DFT results

revPBE+U predicts that Sr2RuFeO6 (space group P4/mmm) (+1.5% uniaxial strain along [110]) (remark: doubtful: the cell isn't fully relaxed) has an average volume per atom of 13 A^3/atom.
PBEsol predicts that yavapaiite-type BaSnP₂O₈ (uniaxial [001] strain of +2.4%) has an average volume per atom of 14 A^3/atom. In the lab, unstrained BaSnP2O8 (C2/m) shows a volume of 14.13 Å³/atom (293 K, diffraction).
LDA gives SiGe₂N₄ (space group P2₁/m, monoclinic) an average volume per atom of 12 A^3/atom.
GFN1-xTB (tight binding) gives Ga₂AlP₃ (space group I4̄m2, tetragonal) (+1% equibiaxial strain in (110)) an average volume per atom of 22 A^3/atom.
MACE-MPA-0 (machine-learned potential) predicts that cubic Na₃SbSe₄ has an average volume per atom of 27 A^3/atom. In the lab, it shows a volume of 26.38 Å³/atom (diffraction).
PET-OMat-S (machine-learned potential) gives KLaZrTiO₆ (space group P2/m, monoclinic) (at a pressure of 6 GPa) an average volume per atom of 13 A^3/atom.
MACE-MPA-0 (machine-learned potential) predicts that ordered Zr₀.₇₅Ti₀.₂₅O₂ (space group Pmm2, orthorhombic) has an average volume per atom of 12 A^3/atom.
r2SCAN predicts that GeVCSn (space group Pmm2) has an average volume per atom of 19 A^3/atom.
PET-OMat-S (machine-learned potential) predicts that HfZr3S8 (space group I-42m) has an average volume per atom of 21 A^3/atom.
SevenNet-l3i5 (machine-learned potential) predicts that Hf₃ZrTiN₅ (space group Imm2, orthorhombic) (-0.75% equibiaxial strain in (001)) has an average volume per atom of 11 A^3/atom.
revPBE predicts that body-centered cubic Na has an average volume per atom of 38 A^3/atom. Experiment gives Na (Im-3m) a volume of 37.71 Å³/atom (5 K, diffraction).
PBEsol gives TiTaNb₂Co₈ (space group P3m1, trigonal) an average volume per atom of 12 A^3/atom.
PBE gives Ga₃PAsSb (space group Imm2, orthorhombic) an average volume per atom of 25 A^3/atom.
PBEsol predicts that CuGe₄Se₂Te₃ (space group Cm, monoclinic) has an average volume per atom of 23 A^3/atom.
PET-OMat-S (machine-learned potential) predicts that Ca₂MnZnO₆ (space group P4/mmm, tetragonal) has an average volume per atom of 12 A^3/atom.
PBEsol gives ordered InSb₀.₂₅As₀.₇₅ (space group P3m1, trigonal) (-0.8% equibiaxial strain in (0001)) an average volume per atom of 29 A^3/atom.
PBEsol gives LaAl₂Ge₂ (space group P3̄m1, trigonal) an average volume per atom of 22 A^3/atom. In the lab, it shows a volume of 22.43 Å³/atom (diffraction).
MACE-MPA-0 (machine-learned potential) predicts that ordered Sn₀.₅Ge₀.₅S (space group R3̄m, rhombohedral) has an average volume per atom of 23 A^3/atom.
PET-OMAD-S (machine-learned potential) predicts that CuAu-ordered GaInP2 (space group P-4m2) has an average volume per atom of 23 A^3/atom.
PBE gives Sr₂AlSbO₆ (space group Fm3̄m, cubic) (at a pressure of 10 GPa) an average volume per atom of 12 A^3/atom.
PBEsol gives Li₂WO₄ (space group Fd3̄m, cubic) (-2.4% equibiaxial strain in (001)) an average volume per atom of 11 A^3/atom. Measurements on unstrained Li2WO4 (C2/c) find a volume of 10.36 Å³/atom (diffraction).
PBEsol predicts that Ga2NAs (space group P3m1) has an average volume per atom of 17 A^3/atom.
LDA predicts that Pb₂Sn₄Se₃Te₃ (space group P2/m, monoclinic) has an average volume per atom of 28 A^3/atom.
PBEsol predicts that CaF2-type CoSi₂ has an average volume per atom of 13 A^3/atom. As measured, it has a volume of 12.87 Å³/atom (diffraction).